Simulation summary

PBEsol gives AlTaO$_{4}$ (aluminum tantalate) [Cmc2$_{1}$] a volume of 12 Å3/atom. Experiment gives AlTaO4 (C2/m) a volume of 11.73 Å³/atom (diffraction).
vdW-DF-cx predicts that cubic perovskite lead titanate has a volume of 12 Å3/atom. In experiments on PbTiO3 (P4mm), the volume is 12.62 Å³/atom (298 K, diffraction).
MACE-MPA-0 (machine-learned potential) predicts that FeCoNi$_{6}$ [P4/mmm] has a volume of 11 Å3/atom.
LDA predicts that rock-salt MgS [Fm-3m] has a volume of 17 Å3/atom. Measurements on it find a volume of 17.61 Å³/atom (diffraction).
PBEsol predicts that Ni6GeSi [P4/mmm] has a volume of 11 Å3/atom.
PBE predicts that PtNi$_{3}$Ti$_{2}$Si$_{2}$ [Pm] (-1.2% uniaxial strain along [001]) has a volume of 13 Å3/atom.
PBEsol gives Zn$_{7}$SSe$_{6}$ [Imm2] (+2.4% uniaxial strain along [100]) a volume of 22 Å3/atom.
r2SCAN predicts that ordered K$_{0.5}$Na$_{0.5}$I [R-3m] (+3% biaxial strain in the (0001) plane) has a volume of 40 Å3/atom.
SevenNet-l3i5 (machine-learned potential) predicts that Ba2HfVO6 [P4/mmm] has a volume of 14 Å3/atom.
PBE gives Ag$_{3}$Cu$_{3}$Bi$_{2}$ [Pmm2] (+1.5% biaxial strain in the (001) plane) a volume of 19 Å3/atom.
r2SCAN gives WZ indium arsenide a volume of 28 Å3/atom. As measured, InAs (F-43m) has a volume of 27.79 Å³/atom (diffraction).
GFN1-xTB (tight binding) gives PbSi$_{5}$Ge$_{6}$ [P-4m2] a volume of 24 Å3/atom.